hexagonal Ba<sub>3</sub>Te<sub>2</sub>O<sub>9</sub> [P6<sub>3</sub>/mmc] | r2SCAN meta-GGA | E<sub>form</sub>: -2.10 eV atom⁻¹
tetragonal PdCuH [P4/mmm] | r²SCAN+rVV10 | E<sub>form</sub>: -0.07 eV atom⁻¹
monoclinic NaPa<sub>9</sub> [C2/m] | r2SCAN meta-GGA | E<sub>form</sub>: 0.05 eV atom⁻¹
LaCu2 [P6/mmm] | DFT (PBE) | E<sub>form</sub>: -0.22 eV atom⁻¹
B2 RhGa [Pm-3m] | r2SCAN meta-GGA | E<sub>form</sub>: -0.73 eV atom⁻¹ [measured: formation enthalpy = -146 kJ/mol (give or take 0.024, by direct synthesis calorimetry)]
monoclinic BaAcAg<sub>2</sub> [P2<sub>1</sub>/m] | r2SCAN meta-GGA | E<sub>form</sub>: -0.25 eV atom⁻¹
tetragonal CsAlPo<sub>2</sub> [I4/mcm] | r²SCAN+rVV10 | E<sub>form</sub>: -0.75 eV atom⁻¹
tetragonal RbBa<sub>2</sub>PdH<sub>5</sub> [I4/mcm] | r2SCAN meta-GGA | E<sub>form</sub>: -0.50 eV atom⁻¹